Compound & Symmetry & Method & Cell volume per atom [Å³ per atom] & experiment \\
\hline
LiBaF$_3$ & Pm$\bar{3}$m & DFT-r2SCAN & 12.6 & - \\
Cd4P2I3 & Pbca & optB86b-vdW & 28.9 & volume 28.83 Å³/atom (diffraction) \\